{"formula": "ScMn6Sn6", "sg": "P6/mmm", "xc": "SevenNet-0 (machine-learned potential)", "formation energy [eV/atom]": -0.15}
{"formula": "MgZn3S4", "sg": "P-43m", "case": "-1% biaxial strain in the (111) plane", "measured": "Zn0.75Mg0.25S (alloy, P63mc): band gap 3.95 eV (film, 300 K, optical transmission)", "xc": "LDA", "theoretical minimum direct energy gap [eV]": 2.032}